ZrW$_{2}$HfSi$_{4}$ (Pmm2, orthorhombic), 4 GPa by LDA → DOS near E$_{F}$ (about ±0.2 eV) 0.385 states/eV per atom
PtO$_{2}$ (Fm-3m, cubic) by vdW-DF-cx → DOS near E$_{F}$ (about ±0.2 eV) 0.528 states/eV per atom, mean carrier speed at the Fermi energy 4.944 10⁵ m/s, E − E$_{rutile}$ 322.2 meV atom⁻¹
NbTa2 (P-3m1), on the lattice of NbMo2 by revPBE → DOS near E$_{F}$ (about ±0.2 eV) 1.283 states/eV per atom, mean carrier speed at the Fermi energy 5.191 10⁵ m/s
ScTiCo4 (F-43m), on the lattice of ScZrCo4 by PBEsol → DOS near E$_{F}$ (about ±0.2 eV) 1.311 states/eV per atom, spin polarization near the Fermi level -36.05 %, maximum atom-resolved spin moment 0.821 Bohr magnetons
Mo (P6$_{3}$/mmc, hexagonal) by r2SCAN → DOS near E$_{F}$ (about ±0.2 eV) 1.158 states/eV per atom
LaB$_{6}$ (Pm-3m, cubic) by rSCAN → DOS near E$_{F}$ (about ±0.2 eV) 0.124 states/eV per atom
rock salt CrN by PBEsol (remark: not the ground state) → DOS near E$_{F}$ (about ±0.2 eV) 1.182 states/eV per atom, mean carrier speed at the Fermi energy 2.471 10⁵ m/s, spin polarization near the Fermi level 58.54 %, maximum atom-resolved spin moment 1.657 Bohr magnetons, isotropic shear modulus μ (Hill approximation) 90.51 GPa, aggregate Young's modulus Y (VRH) 237.2 GPa [lab value: ordered moment = 2.4 μB (for Cr, in the orthorhombic phase below the Néel point, by neutron diffraction), Young's modulus = 400 GPa (B1-NaCl)]
NbTaC$_{2}$ (P4/mmm, tetragonal) by PBEsol → DOS near E$_{F}$ (about ±0.2 eV) 0.330 states/eV per atom, mean carrier speed at the Fermi energy 8.757 10⁵ m/s
BAlAsSb (Pmm2, orthorhombic), uniaxial strain ∥ [010]: +1.5% by PBEsol → DOS near E$_{F}$ (about ±0.2 eV) 0.072 states/eV per atom, strain-induced change in total energy 1.908 meV atom⁻¹, stress along the uniaxial loading direction (positive for tension) 2.021 GPa
Pd$_{3}$Ag$_{3}$Sn$_{2}$ (Pmm2, orthorhombic), using the Ni$_{3}$Ag$_{3}$Sn$_{2}$ cell parameters by PBEsol → DOS near E$_{F}$ (about ±0.2 eV) 0.335 states/eV per atom
MgSnAs2 (R3m) by r2SCAN (remark: doubtful) → DOS near E$_{F}$ (about ±0.2 eV) 0.035 states/eV per atom
1T-TiTe$_{2}$, under biaxial strain of +3% in the (0001) plane by LDA → DOS near E$_{F}$ (about ±0.2 eV) 0.491 states/eV per atom, mean carrier speed at the Fermi energy 3.967 10⁵ m/s, strain-induced change in total energy 13.96 meV atom⁻¹, average of the two in-plane principal stresses (tension taken as positive) 2.868 GPa